First-principles data

According to r2SCAN-L, HfZrSi2C4 [P3m1, No. 156] has a calculated direct gap Eg,dir of 1.010 eV. According to HSE06+D3, YSCl [Pmmn, No. 59] has a calculated direct gap Eg,dir of 3.959 eV. At the mBEEF level, CO2 [P4_2/mnm, No. 136] (pressurized to 2 GPa) shows a calculated direct gap Eg,dir of 7.976 eV. At the N12 level, InGaS3 [R3m] shows a calculated direct gap Eg,dir of 0.933 eV. When InGaS3 (P61) is measured, the band gap is 2.73 eV (imaging spectroscopic ellipsometry). According to hybrid DFT (HSE06), Ag2CdBr2I2 [P1, No. 1] has a calculated direct gap Eg,dir of 2.954 eV, a modulus of rigidity (Hill average) of 4.82 GPa, a Hill Young's modulus EH of 12.60 GPa, a ν (Hill average) of 0.307, a longitudinal sound velocity vl (polycrystalline) of 1.900 km/s and a polycrystalline transverse sound velocity of 1.003 km/s. At the PBEsol0 level, SnSi5 [C222] shows a calculated direct gap Eg,dir of 1.538 eV. According to vdW-DF, BaPtP6 (barium platinum phosphide) [C2/m, No. 12] has a calculated direct gap Eg,dir of 0.916 eV. At the DD-r2SCANH level, Mg2La3YO8 [Amm2] shows a calculated direct gap Eg,dir of 4.888 eV and a median optical transition energy of 10.33 eV.